Within r²SCAN+SOC, GeLaRu2Si (I4mm, #107) is found to have a density of electronic states g(E) within roughly 0.4 eV on either side of the Fermi level of 0.446 states/eV per atom.
A neutral Pd-site vacancy (site 2 of 3) in HfIn4Pd5 (P4/mmm, #123) (40-atom cell) was studied in r2SCAN meta-GGA, where its average nearest-neighbor outward relaxation at the defect site equals -0.039 Å and its greatest distance moved by any host atom equals 0.174 Å.
Within MACE-MPA-0+D3(BJ) (machine-learned potential), MgN2Sn (I-42d, #122) is found to have a lowest Γ-point phonon frequency excluding acoustic modes (imaginary reported as negative) of 141.5 1/cm.
Experimentally, undoped Se (hexagonal selenium, P3121) has a band gap of 1.8 eV (quoted experimental value). A Be substitutional in Se (P3_121, #152) (5.56% Be) was studied in PBEsol+D3(BJ), where its calculated width of the largest electronic gap close to EF equals 0.330 eV and its calculated energy separation between the highest filled and lowest empty states equals 0.330 eV.